Computed values

monoclinic ZrO2 in P21/c, +3% biaxial strain in the (001) plane; BLYP; theoretical band gap: 3.60 eV [observed: unstrained ZrO2 (P21/c): band gap 5.5 eV]
As4Ga3In in Amm2, orthorhombic; DFT (PBEsol); energy of formation: -0.26 eV per atom
PbSSeZn in P3m1, trigonal; DFT (PBE); energy of formation: -0.48 eV per atom
BiSbTe3 in P3m1, +1.5% uniaxial strain along [11-20]; rev-vdW-DF2; volume: 33.8 Å³ per atom
C2Cu3Ru3Sc2 in P4mm, tetragonal; PET-MAD-S 1.6 (machine-learned potential); energy relative to the P-4m2 order: -16.79 meV/atom
CSi11 in Cm, monoclinic, applied [010]–[001] shear of +3%; GFN1-xTB (tight binding); density of states within about 0.4 eV of the Fermi level: 0.113 states/eV per atom; energy relative to the unstrained cell: 1.248 meV/atom; shear stress: 0.877 GPa
CdHgZn2Te4 in I-4, +1.5% uniaxial strain along [110]; PET-OMat-S (machine-learned potential); volume: 33.1 Å³ per atom
NaGdSi2O6 in P-1; PBE+U; net moment: 0.70 μB per atom